DFT results

PBE0 run on Cs2Rb3KTa2O8 (R3) finished: V/N = 24.4 Å³/atom
r2SCAN meta-GGA run on LaY3O6 (Ia-3) finished: V/N = 15.8 Å³/atom
r2SCAN+U run on rhombohedral BiFeO3 finished: V/N = 12.5 Å³/atom [expt.: volume = 12.40 Å³/atom (10 K, diffraction)]
r2SCAN meta-GGA run on UTaC2 (R-3m) finished: V/N = 12.9 Å³/atom
r2SCAN meta-GGA run on Ti3Nb2Al (Cmmm) finished: V/N = 17.2 Å³/atom
r2SCAN meta-GGA run on Ta3S4 (P-6m2), non-spin-polarized finished: V/N = 17.0 Å³/atom
r2SCAN meta-GGA run on LiAl5S8 (I-4m2) finished: V/N = 22.3 Å³/atom
r2SCAN meta-GGA run on Ca4MgNi3H12 (Im-3m) finished: V/N = 9.2 Å³/atom